Computed values

| Compound | Symmetry | Case | Method | Average volume per atom [Å3/atom] | observed |
|---|---|---|---|---|---|
| Sc2Co3Ga | R-3m, No. 166 | - | optPBE-vdW | 14.2 | - |
| TaMo2 | P4/nmm, No. 129 | - | PET-MAD-S 1.6 (machine-learned potential) | 16.5 | - |
| rocksalt gallium nitride | - | under biaxial strain of -1% in the (111) plane | TM | 9.4 | unstrained GaN (P63mc): volume 11.52 Å³/atom (diffraction) |
| ordered Mg0.5Zn0.5S | Cm, No. 8 | - | DFT (r2SCAN) | 21.1 | - |
| Sr2Ag2SeTeF2 | P4mm | - | DFT (r2SCAN) | 21.4 | - |
| La2NiSi3 | Pmm2 | - | DFT (PBEsol) | 20.3 | - |
| C15 TaCr2 | - | under biaxial strain of +2.25% in the (111) plane | hybrid DFT (HSE06) | 13.8 | unstrained TaCr2 (P63/mmc): volume 14.11 Å³/atom (diffraction) |
| Hf2Sn2Se5S3 | Cm, No. 8 | - | PET-OMat-S+D3(BJ) (machine-learned potential) | 24.2 | - |